Formula; Symmetry; System; measured; Method; Remark; Result
proustite silver thioarsenite; -; +3% uniaxial strain along [0001]; unstrained Ag3AsS3 (R3c): volume 20.85 Å³/atom (63 K, diffraction); SevenNet-l3i5 (machine-learned potential); doubtful: it relaxed to a cell whose proportions differ from the given one's by over 8%; cell volume per atom 23.4 Å³/atom
Zn2Cr2Ta2O9; C2; -; -; PBE+U; -; net spin moment 0.53 μB per atom
rhombohedral bismuth; R-3m, no. 166; -; smallest direct gap 0.01 eV (0 K, L-point gap of a semimetal, indirect band overlap); RPBE; -; computed band gap 0.00 eV
Cd3Se2Te; Cmc21, no. 36; +2% biaxial strain in the (010) plane; -; PBEsol; -; "a 4.489 Å; unit-cell parameter b 23.32 Å; unit-cell edge length c 7.063 Å; density 5.595 g/cm³; mean distance to the closest neighbouring atom 2.685 Å; minimum first-shell coordination distance d_min of Cd 2.659 Å"
palladium(II) bromide; C2/c, no. 15; +2.4% shear strain between [001] and [010]; -; PBE+D3(BJ); -; computed minimum direct band gap 0.966 eV
scandium nickel telluride Sc6NiTe2; P-62m, no. 189; -; a = 7.741 Å (polycrystal, 295 K, powder X-ray diffraction); PBEsol; -; "a 7.686 Å; unit-cell edge length c 3.683 Å; density 5.143 g/cm³; mean distance to the closest neighbouring atom 2.819 Å"
beta-indium monoselenide; -; at 1.5 GPa; -; PBE+D3(BJ); -; volume change -4.562 %
cubic strontium titanate; -; +1.5% biaxial strain in the (111) plane; unstrained SrTiO3 (Pm-3m): a = 3.905 Å, density 5.04 g/cm³; PBEsol; -; "a 3.923 Å; density 5.048 g/cm³; mean distance to the closest neighbouring atom 2.120 Å; minimum first-shell coordination distance d_min of Sr 2.752 Å; maximum distance from Sr to its first-shell neighbors 2.796 Å; strain perpendicular to the (111) plane -0.931 %"
scandium indium aluminum nitride Sc2In3AlN6; Pm, no. 6; -; -; SevenNet-l3i5 (machine-learned potential); without LO-TO splitting; top zone-centre optical mode 628 cm⁻¹
ordered Cd0.5Zn0.5SnO3; R3, no. 146; +1% biaxial strain in the (0001) plane, other dimensions held; -; PBE; -; "mean distance to the closest neighbouring atom 2.098 Å; minimum first-shell coordination distance d_min of Cd 2.247 Å; maximum distance from Cd to its first-shell neighbors 2.524 Å"
ZrNb2N3; Immm; -; -; r²SCAN; -; maximum distance from Zr to its first-shell neighbors 2.220 Å
terbium telluride TbTe2; P4/nmm, no. 129; -; -; PBEsol; -; cell volume per atom 28.2 Å³/atom
HfSnS4; P-4m2; -; -; PBE; doubtful; density of states within about 0.2 eV of the Fermi energy 0.116 states/eV per atom
Ag2H2OSe; Pm, no. 6; -; -; LDA; doubtful: it relaxed to a cell whose proportions differ from the given one's by over 8%; formation energy per atom -0.33 eV/atom
B3PSb2; P3m1, no. 156; -; -; PET-OMat-S (machine-learned potential); -; formation energy per atom 0.25 eV/atom
aluminum indium arsenide AlIn5As6; Cm, no. 8; -3% uniaxial strain along [010], other dimensions held; -; PBEsol; -; "E(ε) − E(0) 8.585 meV/atom; applied uniaxial stress (σ > 0 for tension) -3.259 GPa"
ZnPbSSe; P3m1; -; -; PET-OMat-S (machine-learned potential); doubtful: it includes the strain energy of another functional's geometry; formation energy per atom -0.51 eV/atom
Co2FeAl intermetallic; P4/mmm, no. 123; -; -; PBEsol; doubtful; "density of states within about 0.2 eV of the Fermi energy 0.349 states/eV per atom; spin polarization around the Fermi energy 12.59 %"
ordered InSe0.125S0.125Te0.75; Cmm2, no. 35; at 1.5 GPa; -; PBE; -; "a 7.040 Å; unit-cell parameter b 11.76 Å; unit-cell edge length c 11.76 Å; density 6.122 g/cm³; mean distance to the closest neighbouring atom 2.908 Å; minimum first-shell coordination distance d_min of In 2.519 Å"
CuPt-ordered InAs0.5Sb0.5; -; +0.75% biaxial strain in the (10-10) plane; -; PBEsol; -; strain perpendicular to the (10-10) plane -0.597 %
iron gallium arsenide Fe2GaAs; P21, no. 4; -; -; LDA; doubtful; formation energy per atom -0.25 eV/atom
molybdenum vanadium selenide MoVSe4; P-6m2, no. 187; on the lattice of MoVS4; -; LDA; -; "density of states within about 0.2 eV of the Fermi energy 0.505 states/eV per atom; max. atomic spin moment ms 0.000 μB"
Zr2Se3Te; Cm; +0.5% biaxial strain in the (100) plane; -; LDA; -; cell volume per atom 25.4 Å³/atom
RuFe2Ni; P4/mmm; on the lattice of RuFe2Pt; -; SCAN; -; "density of states within about 0.2 eV of the Fermi energy 1.043 states/eV per atom; mean Fermi speed 2.300 10⁵ m/s; spin polarization around the Fermi energy -42.07 %; max. atomic spin moment ms 3.234 μB"